{"compound": "barium-I", "method": "LDA", "Voigt-Reuss-Hill Poisson ratio ν_VRH": 0.235, "polycrystalline P-wave velocity [km/s]": 2.150, "transverse elastic wave velocity in the polycrystal [km/s]": 1.266, "Debye characteristic temperature from elastic data [K]": 110.3, "expt.": "Poisson's ratio 0.28 (bcc, polycrystal, derived from measured elastic moduli), longitudinal speed of sound 2080 m/s (295 K), transverse speed of sound 1160 m/s (W type (bcc)), Debye temperature 110 K (low temperature)"}
{"compound": "cubic Fe (iron)", "space_group": "Fm-3m, cubic", "method": "PW91", "remark": "doubtful", "Voigt-Reuss-Hill Poisson ratio ν_VRH": 0.306, "polycrystalline P-wave velocity [km/s]": 7.340, "transverse elastic wave velocity in the polycrystal [km/s]": 3.879, "Debye characteristic temperature from elastic data [K]": 594.1, "expt.": "Fe (Im-3m): longitudinal speed of sound 5900 m/s (298 K), Debye temperature 460 K (calorimetric, fit at T near theta/2); Fe (phase not stated): transverse speed of sound 3240 m/s (Armco iron (commercially pure)); Fe (α, bcc, Im-3m): Poisson's ratio 0.29"}
{"compound": "Au (gold)", "method": "r2SCAN", "Voigt-Reuss-Hill Poisson ratio ν_VRH": 0.423, "polycrystalline P-wave velocity [km/s]": 3.179, "transverse elastic wave velocity in the polycrystal [km/s]": 1.161, "Debye characteristic temperature from elastic data [K]": 151.1, "expt.": "Poisson's ratio 0.42 (hard drawn), longitudinal speed of sound 3.24 km/s (polycrystal, 295 K), transverse speed of sound 1200 m/s (293 K, hard drawn), Debye temperature 165 K (fcc)"}
{"compound": "cubic Pb2K", "space_group": "Fd-3m, cubic", "method": "PET-OMat-S (machine-learned potential)", "Voigt-Reuss-Hill Poisson ratio ν_VRH": 0.483}